r²SCAN run on MgCu5In7 in Imm2, No. 44 finished: electron occupation of the 3d subshell per copper atom = 9.8, occupied Cu 3d band centre relative to E_F = -3.42 eV, electron occupation of the 5s subshell per indium atom = 1.2, occupied In 5s band centre relative to E_F = -5.78 eV, electron occupation of the 5p subshell per indium atom = 2.3, occupied In 5p band centre relative to E_F = -3.75 eV
r²SCAN run on Mg2Au3 in I4/mmm, No. 139 finished: bare intraband plasma frequency ħω_p = 7.27 eV, smallest principal Drude plasma energy ħω_p = 6.59 eV, quasi-static Q_LSPR (−ε_1/ε_2) at 633 nm = 1.7, solar absorptance α_s (opaque) = 20 %, light transmittance τ_v of a 10 nm layer = 31 %, spectral width of the hyperbolic regime = 0.00 eV
r2SCAN+U run on Cr2P3O10 in P21/m, No. 11 finished: electron occupation of the 3d subshell per chromium atom = 4.1, occupied Cr 3d band centre relative to E_F = -3.65 eV, electron occupation of the 3p subshell per phosphorus atom = 0.9, occupied P 3p band centre relative to E_F = -8.40 eV, electron occupation of the 2p subshell per oxygen atom = 4.8, occupied O 2p band centre relative to E_F = -6.26 eV
r2SCAN shifted to the HSE06 gap run on CaCuF4 in Pnc2, No. 30 finished: n_∞ = 1.50, ε_inf = 2.25, refractive index at 589 nm = 1.51, static electronic birefringence = 0.021, birefringence at a wavelength of 589 nm = 0.020, Abbe number V_d = 52
r²SCAN run on Nb6O13 in C2/m finished: interband contribution to ε_2 at 0.5 eV = 8.0, interband contribution to ε_2 at 0.75 eV = 12, interband contribution to ε_2 at 1 eV = 7.5, interband contribution to ε_2 at 1.25 eV = 5.8, interband contribution to ε_2 at 1.5 eV = 5.9, interband contribution to ε_2 at 2 eV = 3.7
GW (G0W0@r2SCAN) run on Zn3P2S8 in P-4n2, No. 118 finished: calculated band gap E_g = 4.12 eV [experiment: band gap = 3.12 eV (optical)]
r²SCAN run on K4WO5 in P-1 finished: energy above the hull (EAH) = 0.0 meV per atom, E_coh = 4.68 eV/atom, theoretical density = 3.92 g/cm³, SOC-corrected formation energy = -2.122 eV/atom
r²SCAN run on TaNbGa2 in Pmc21, No. 26 finished: main component V_zz of the EFG tensor at Ta = -6.53 ×10²¹ V/m², Ta-site field-gradient asymmetry parameter = 0.94, magnitude of e²qQ/h at the Ta site = 500 MHz, highest zero-field quadrupole resonance frequency of the Ta nuclei = 97.1 MHz, main component V_zz of the EFG tensor at Nb = -2.83 ×10²¹ V/m², Nb-site field-gradient asymmetry parameter = 0.80
r²SCAN run on La2Pt6GaB in I4mm finished: V/N = 18.3 Å³/atom
r2SCAN+rVV10 run on RbUOBr4 in C2/m, No. 12 finished: main component V_zz of the EFG tensor at Rb = 1.76 ×10²¹ V/m², Rb-site field-gradient asymmetry parameter = 0.51, magnitude of e²qQ/h at the Rb site = 5.68 MHz, highest zero-field quadrupole resonance frequency of the Rb nuclei = 2.96 MHz, main component V_zz of the EFG tensor at O = 2.41 ×10²¹ V/m², O-site field-gradient asymmetry parameter = 0.20
r²SCAN run on Ni3Si in Pmmn finished: orbital-resolved DOS at E_F for Ni 3d (eV⁻¹ per Ni atom) = 0.55, orbital-resolved DOS at E_F for Si 3p (eV⁻¹ per Si atom) = 0.22
r2SCAN+rVV10 shifted to the HSE06 gap run on BaCaAs2 in P-6m2, No. 187 finished: calculated onset energy in excess of the band gap E_g = 1.00 eV, threshold energy for direct absorption of 10 per micrometer = 2.17 eV, α_dir(589 nm) = 3.1 per μm, theoretical maximum power conversion efficiency of a 0.5 μm thick solar cell from direct absorption = 7.1 %